Simulation summary

- marcasite-type RuSb<sub>2</sub>: GGA-PBE polycrystalline shear modulus in the Voigt-Reuss-Hill approximation 77.84 GPa, Young's modulus (Voigt–Reuss–Hill average) 190.8 GPa, ν<sub>H</sub> 0.226, polycrystalline P-wave velocity 5.021 km/s, S-wave velocity of the polycrystalline material 2.988 km/s, elastic Debye temperature θ<sub>D</sub> 352.1 K [experimental value: Debye temperature = 359 K (single crystal, calorimetric, specific heat)]